Simulation summary

[an optimally tuned hybrid with spin-orbit coupling] CsBa2Nb3O10 (space group P4/mmm): calculated band-gap energy = 3.22 eV; vs experiment: optical gap = 3.25 eV (with about 10% of Ba₃Nb₅O₁₅ in the sample, at an unstated temperature, by diffuse reflectance, on a powder)